Calculated properties

Formula	Space group	Case	Theory	Remark	Formation energy [eV atom⁻¹]	experiment
L21 VMn₂Al	-	-	DFT (LDA)	doubtful: it includes the strain energy of another functional's geometry	-0.28	-
TaS2	R-3m	-	vdW-DF2	doubtful: it includes the strain energy of another functional's geometry	-1.14	TaS2 (phase not stated): formation enthalpy -354 kJ/mol (298.15 K)
orthorhombic MnSnH₃	Cmcm, no. 63	-	DFT (LDA)	-	0.01	-
tetragonal NaCuSe	P4/nmm, no. 129	-	MACE-MPA-0 (machine-learned potential)	-	-0.60	-
Nb4CN	P21/m	-	PET-OMAD-S (machine-learned potential)	-	-0.75	-
SnSiGe2	C2/m	-	AM05	doubtful: it includes the strain energy of another functional's geometry	0.07	-
B2 TiRu	Pm-3m	-	DFT-PBE	-	-0.75	formation enthalpy -154 kJ/mol (calorimetry)
HfZrSe4	C2/m	-	DFT-PBE	doubtful: it includes the strain energy of another functional's geometry	-1.33	-
beta-CuGaO₂	-	-	MACE-MPA-0 (machine-learned potential)	-	-1.32	-
orthorhombic Mo₃FeCo₂B₃	Amm2, no. 38	-	DFT-PBE	doubtful: it includes the strain energy of another functional's geometry	-0.37	-
monoclinic MnZnCl₄	C2/m, no. 12	nanosheet, layer count 1	vdW-DF	doubtful: it includes the strain energy of another functional's geometry	-1.37	-
Ba2SrTi3O9	Pm	-	SCAN	doubtful: it includes the strain energy of another functional's geometry	-3.47	-
monoclinic WMo₂S₄Se₂	Cm, no. 8	-	SevenNet-l3i5+D3(BJ) (machine-learned potential)	-	-0.88	-
monoclinic Ta₂Pt₂SSe₇	Pm, no. 6	-	DFT-PBEsol	doubtful: it includes the strain energy of another functional's geometry	-0.56	-
triclinic MoTe₄Br	P1̄, no. 2	-	r2SCAN+rVV10	-	-0.34	-
tetragonal ZrSiSe	P4/nmm, no. 129	-	SCAN	doubtful: it includes the strain energy of another functional's geometry	-1.17	-
trigonal Ga₃Al₃As₃SbP₂	P31m, no. 157	-	DFT-PBEsol	-	-0.35	-
triclinic SiGeS₂Se₂	P1, no. 1	-	DFT-PBEsol	doubtful: it includes the strain energy of another functional's geometry	-0.39	-
Ag6GaSn	P-6m2	-	DFT-r2SCAN	-	0.03	-
monoclinic RuCoAl₂	P2₁, no. 4	-	MACE-MPA-0 (machine-learned potential)	-	-0.44	-
orthorhombic CoWP	Pnma, no. 62	-	DFT-PBE	-	-0.45	-
Hf2CN	P-3m1	-	DFT-PBE	doubtful: it includes the strain energy of another functional's geometry	-1.25	-
monoclinic Cs₂PdPt₂S₄	C2/m, no. 12	-	DFT-r2SCAN	doubtful: it includes the strain energy of another functional's geometry	-0.91	-
triclinic O₃I	P1̄, no. 2	nanosheet, layer count 1	PBE+D3(BJ)	doubtful	-0.24	-